{"compound": "Na₃AgO₃", "space_group": "P4₂/mnm", "method": "SevenNet-l3i5 (machine-learned potential)", "remark": "without LO-TO splitting", "highest-frequency Γ mode without LO–TO splitting [1/cm]": 545}
{"compound": "wurtzite GaN", "method": "GGA-PBE", "Debye temperature (elastic) [K]": 609.9, "measured": "Debye temperature = 636 K (wurtzite, 0 K, from elastic constants, derived from measured elastic constants)"}
{"compound": "Co₅Cu₃", "space_group": "Fmm2", "system": "-1.5% isotropic strain within the (010) plane", "method": "GGA-PBEsol", "longest center-to-vertex distance in the Cu coordination polyhedron [Å]": 2.520, "ε_⊥ (normal to the (010) plane) [%]": 0.951}
{"compound": "AgScO₂", "space_group": "I4₁/amd", "method": "GGA-PBEsol", "remark": "doubtful: the gap is so narrow that the bands may be inverted", "m_e* [mₑ]": 0.35}
{"compound": "CaGa₂P₂", "space_group": "P6₃/mmc", "system": "+2.4% isotropic strain within the (0001) plane", "method": "GGA-PBE", "remark": "without LO-TO splitting", "highest-frequency Γ mode without LO–TO splitting [1/cm]": 300}
{"compound": "ceria (CeO₂)", "space_group": "Fm-3m", "system": "-1% isotropic strain within the (001) plane", "method": "GGA-PBEsol", "energy difference ΔE with respect to the unstrained lattice [meV atom⁻¹]": 3.665, "average in-plane stress (tensile positive) [GPa]": -4.125}
{"compound": "SiGe", "space_group": "Pmma", "system": "+2.4% isotropic strain within the (100) plane", "method": "GGA-PBE", "volume per atom [Å³ per atom]": 22.9}
{"compound": "O3-LiCoO₂", "system": "ε = +1.5% along [0001], all other strain components zero", "method": "vdW-DF-cx", "lowest q = 0 optical phonon frequency ν_opt (minus sign if imaginary) [1/cm]": 269.7}